{"compound": "Zr₂MoWSe₈", "space_group": "Pm, #6", "system": "(2,2) superlattice", "method": "r2SCAN+D3(BJ)", "volume [Å³/atom]": 22.4}
{"compound": "Pd₄Ag₂ZnHg", "space_group": "Pmma, #51", "system": "(2,2) superlattice", "method": "MACE-MPA-0 (machine-learned potential)", "volume [Å³/atom]": 16.6}
{"compound": "SrNiCuAu", "space_group": "Pm, #6", "system": "(1,1) superlattice", "method": "PET-OMat-S (machine-learned potential)", "volume [Å³/atom]": 21.3}
{"compound": "NaAgCdS₂", "space_group": "P3m1, #156", "method": "GGA-PBEsol", "volume [Å³/atom]": 21.2}
{"compound": "Pd₂B", "space_group": "I4/mcm, #140", "method": "r2SCAN+rVV10", "volume [Å³/atom]": 11.6, "lab value": "Pd2B (Pnnm): volume 12.47 Å³/atom (diffraction)"}
{"compound": "YInN", "space_group": "P3m1, #156", "system": "(2,2) superlattice", "method": "r²SCAN", "volume [Å³/atom]": 18.4}
{"compound": "RuWCo₂", "space_group": "Pmm2, #25", "system": "(3,3) superlattice", "method": "GGA-PBEsol", "volume [Å³/atom]": 12.2}
{"compound": "CrB-type YGe", "method": "mBEEF", "volume [Å³/atom]": 22.6}
{"compound": "PtSe₂", "space_group": "R-3m, #166", "method": "r2SCAN+rVV10", "volume [Å³/atom]": 22.7, "lab value": "PtSe2 (P-3m1): volume 20.18 Å³/atom (diffraction)"}
{"compound": "BiSbTe₂Se₂", "space_group": "Cm, #8", "system": "(1,1) superlattice", "method": "PET-MAD-S 1.6 (machine-learned potential)", "volume [Å³/atom]": 34.2}
{"compound": "HgSbAs", "space_group": "R3m, #160", "method": "PET-OMAD-S (machine-learned potential)", "volume [Å³/atom]": 26.4}
{"compound": "CuNiO₂", "space_group": "Pmmm, #47", "system": "(3,3) superlattice", "method": "MACE-MPA-0 (machine-learned potential)", "volume [Å³/atom]": 11.1}
{"compound": "NaLiTi2S4", "space_group": "P21/m", "system": "2 + 2 superlattice", "method": "GGA-PBEsol", "volume [Å³/atom]": 16.5}
{"compound": "Zr2PtCo3Ge4", "space_group": "P-4m2", "method": "HISS", "volume [Å³/atom]": 14.6}
{"compound": "VPdPt", "space_group": "Pmmm, #47", "system": "(1,1) superlattice", "method": "vdW-DF3-opt2", "volume [Å³/atom]": 14.3}
{"compound": "CdSnN₂", "space_group": "I-42d, #122", "method": "SevenNet-l3i5 (machine-learned potential)", "volume [Å³/atom]": 16.2}
{"compound": "Fe₂In", "space_group": "P-3m1, #164", "method": "PET-OMat-S (machine-learned potential)", "volume [Å³/atom]": 14.8}
{"compound": "MoPdPt", "space_group": "Cmmm", "system": "1 + 1 superlattice", "method": "optB88-vdW", "volume [Å³/atom]": 15.4}
{"compound": "IrRhSi2", "space_group": "Pmn21", "system": "2 + 2 superlattice", "method": "GGA-PBEsol", "volume [Å³/atom]": 13.7}
{"compound": "Mo2B3", "space_group": "Cmcm", "method": "HSE06", "volume [Å³/atom]": 9.2}
{"compound": "MoWB", "space_group": "P4/nbm, #125", "system": "(2,2) superlattice", "method": "PET-OMAD-S (machine-learned potential)", "volume [Å³/atom]": 12.1}
{"compound": "Ca6SiGeO2", "space_group": "P4/mmm", "system": "2 + 2 superlattice", "method": "HSE03", "volume [Å³/atom]": 21.0}
{"compound": "CsSrSb", "space_group": "P4/nmm", "method": "HSE06", "volume [Å³/atom]": 48.4}
{"compound": "CdTiAl₂", "space_group": "P4/mmm, #123", "method": "rev-vdW-DF2", "volume [Å³/atom]": 16.9}